GaInAsN [P3m1, No. 156]
functional: RPBE
volume: 20.3 Å³/atom

α-BiFeO₃, -1% uniaxial strain along [0001]
functional: MACE-MPA-0 (machine-learned potential)
volume: 13.0 Å³/atom
experimental value: unstrained BiFeO3 (R3c): volume 12.48 Å³/atom (diffraction)

MgCdZnTe3 [P3m1]
functional: DFT (PBE)
volume: 33.4 Å³/atom

BaSrMnWO₆ [F4̄3m, No. 216], at 8 GPa
functional: SevenNet-0 (machine-learned potential)
volume: 13.3 Å³/atom